Simulation summary

Compound	Space group	System	Functional	Remark	Result	measured
K₂CdSiSe₄	I4̄	+1% uniaxial strain along [110]	GGA-PBE	-	energy relative to the unstrained structure -0.078 meV/atom; uniaxial tensile stress (negative in compression) -0.075 GPa	-
AuC6	P6/mmm	at 9 GPa	GGA-PBEsol	-	V/N 10.4 Å3/atom	-
barium tin titanium oxide Ba₂SnTiO₆	P4/mmm	+1.5% biaxial strain in the (110) plane	GGA-PBEsol	-	energy relative to the unstrained structure 5.493 meV/atom; direction-averaged in-plane stress σip (positive for tension) 4.495 GPa	-
Mn-Co-Pt-Ni compound MnCoPt₃Ni₃	P4̄m2	-1.5% biaxial strain in the (001) plane	DFT-LDA	-	net magnetic moment μ 0.02 μ_B/atom	-
ZrO2	C2/m	-	SCAN	-	electron effective mass 2.25 mₑ	-
Al-Ir compound Al₂Ir	P4/mmm	-	PET-OMat-S (machine-learned potential)	-	formation enthalpy -0.67 eV/atom	-
ordered In₀.₈₇₅Ga₀.₁₂₅	Cmmm	+1.5% uniaxial strain along [100]	WC	-	near-Fermi-level density of states (DOS, window half-width ≈ 0.2 eV) 0.463 states/eV per atom	-
SnSi3C2Ge2	P3m1	-	GGA-PBEsol	-	V/N 15.6 Å3/atom	-
ordered AlP₀.₈₇₅As₀.₁₂₅	Pmm2	-	MACE-MPA-0 (machine-learned potential)	-	B0 96 GPa	-
Y2AlBN4	Cm	at 10 GPa	GGA-PBE	-	electron effective mass 0.43 mₑ	-
Fe₂CrO₄ (chromium ferrite)	Imma	-	vdW-DF-cx	-	net magnetic moment μ 0.34 μ_B/atom	Fe2CrO4 (spinel, Fd-3m): saturation moment per atom 0.292 μB (10 K)
ordered Cd₀.₅Hg₀.₅Te	R3m	-	r²SCAN	-	formation enthalpy -0.38 eV/atom	-
cubic gallium monoarsenide	-	-	GGA-PBEsol	-	isotropic aggregate VP 4.920 km s⁻¹; isotropic aggregate VS 2.828 km s⁻¹; Debye characteristic temperature from elastic data 328.6 K	longitudinal speed of sound 5.24 km/s, transverse speed of sound 3.35 km/s (single crystal, 300 K, piezoelectrically active shear mode), Debye temperature 360 K (300 K)
barium strontium palladium antimonide BaSrPd₄Sb₄	C2/m	on the lattice of BaSrPd4As4	GGA-PBEsol	-	near-Fermi-level density of states (DOS, window half-width ≈ 0.2 eV) 0.375 states/eV per atom	-
WMo2ReS8	P3m1	+1% biaxial strain in the (0001) plane	optB88-vdW	-	net magnetic moment μ 0.04 μ_B/atom	-
hexagonal close-packed nickel	-	-	GGA-PBE	doubtful	mean carrier speed at the Fermi energy 1.907 10⁵ m/s	-
nickel platinum silicide Ni₃PtSi₄	Pm	-2.4% uniaxial strain along [001]	r²SCAN	-	near-Fermi-level density of states (DOS, window half-width ≈ 0.2 eV) 0.244 states/eV per atom; energy relative to the unstrained structure 3.934 meV/atom; uniaxial tensile stress (negative in compression) -4.264 GPa	-
LiIrGa2	Fm-3m	+3% biaxial strain in the (001) plane	SevenNet-0 (machine-learned potential)	-	energy relative to the unstrained structure -1.215 meV/atom; direction-averaged in-plane stress σip (positive for tension) -0.190 GPa	-
L12 MnNi₃	-	-	r²SCAN	-	net magnetic moment μ 1.37 μ_B/atom	saturation moment per atom 1.02 μB (Cu3Au type (L1_2))
hafnium tin oxide HfSn₃O₈	P2	-	GGA-PBE	-	lowest zone-centre optic mode frequency (negative when imaginary) 119.1 cm^-1; relative permittivity εr (electronic contribution, averaged over directions) 4.685; orientationally averaged refractive index in the long-wavelength limit 2.164	-
CoAgGa	P3m1	spins ferromagnetic	vdW-DF-cx	-	net magnetic moment μ 0.35 μ_B/atom	-
Cs2AgYF6	Fm-3m	on the lattice of Cs2NaYF6	DFT-LDA	-	calculated lowest direct band-gap energy E_dir 3.321 eV	-
In₃GaTe₂S₂	P3m1	+1.5% biaxial strain in the (0001) plane, other dimensions held	r2SCAN+D3(BJ)	-	hole effective mass (harmonic mean over directions) 0.328 mₑ; energy relative to the unstrained structure 3.627 meV/atom; direction-averaged in-plane stress σip (positive for tension) 1.322 GPa	-
BiGaSeTe2	-	sheet	GGA-PBE	-	VBM depth below vacuum 5.36 eV	-
Co₂Ni₂SiGe₃	Pm	-	GGA-PBEsol	-	formation enthalpy -0.41 eV/atom	-
15R-zinc monosulfide	-	-	GGA-PBEsol	without LO-TO splitting	highest-frequency Γ mode without LO–TO splitting 338 cm^-1	ZnS (F-43m): highest zone-centre phonon 278 cm⁻¹ (at 16 K, by Raman scattering)
tantalum molybdenum nitride TaMo₂N₃	P3̄m1	at 9 GPa	r²SCAN	-	V/N 10.1 Å3/atom	-
InGaAl2Se6	Cm	+2.4% biaxial strain in the (001) plane, other dimensions held	r²SCAN	-	electron effective mass 0.26 mₑ	-
Fe-Pt-Ni compound Fe₂PtNi	P2/m	-	optB88-vdW	-	formation enthalpy -0.06 eV/atom	-
AlInGa6Sb8	F-43m	at 2 GPa	r²SCAN	-	V/N 28.7 Å3/atom	-
TaC	P63/mmc	started as NiAs type	revPBE	-	V/N 11.9 Å3/atom	TaC (Fm-3m): volume 11.04 Å³/atom (diffraction)
CdI2-type hafnium(IV) selenide	-	+1% biaxial strain in the (0001) plane, other dimensions held	GW (G0W0 from PBE)	-	calculated band gap Eg 0.95 eV	unstrained HfSe2 (P-3m1): band gap 1.1 eV